At the r²SCAN level, CaF2 (Fm-3m) shows a ρ of 3.22 g/cm3 and a crystal binding energy relative to isolated atoms of 5.53 eV/atom. Experiment gives CaF2 (Fm-3m) a density of 3.18 g/cm³ (cubic, 293 K) and a cohesive energy of 1549 kJ/mol (atomization energy of the solid, per formula unit).
According to r2SCAN+rVV10, NbBa2O4 (I4/mmm) has a maximum magnetic moment on an individual atom of 0.26 μ_B, a volume magnetization μ0M of 0.00 T, a modulus of the electron spin polarization P(EF) of 0.0 % and an energy gain of the FM state over the most stable alternative spin configuration of -12 meV per magnetic atom.
At the r2SCAN+rVV10 level, YKS2 (R-3m) shows a computed electronic band gap of 2.67 eV. Experiment gives YKS2 (R-3m) a band gap of 4.01 eV (doped, band edge in photoluminescence excitation).
At the an independent-particle absorption spectrum (r2SCAN+rVV10, shifted to HSE06's gap) level, Lu3O3SCl (R-3m) (gap: HSE06, wavelength: 589, thickness: 500) shows a computed absorption onset offset E_onset − Eg of 0.59 eV, a real part of the complex refractive index at 589 nm of 2.13 and a double refraction for 589 nm light of 0.016.
At the VASP (PBEsol) level, WS2 with a MoS2 content of 5% and niobium doping of 10^20.25 cm⁻³, for a growth temperature of 900 °C and an anion share of 0.7 shows a log10 of the hole concentration in cm⁻³ of 20.25 and a solute supersaturation Δμ of -0.317 eV.
According to PBEsol, the Si(111) surface with 2/3 ML I and 1/3 ML OH at a strain of +1% (remark: counted from the hydrogen-terminated face) has a surface stress change of -0.544 N/m.
According to PBE, the (110) surface of RbBaPt4 (F-43m) has a work function of 2.81 eV.
According to our DFT code (PBEsol), Al2O3: α-Al2O3 with 1 C, 1 N and 1 H added, and 1 Al removed, in charge state −1, structure 17f2a9 has an E_rel (start = 0) of -0.78 eV.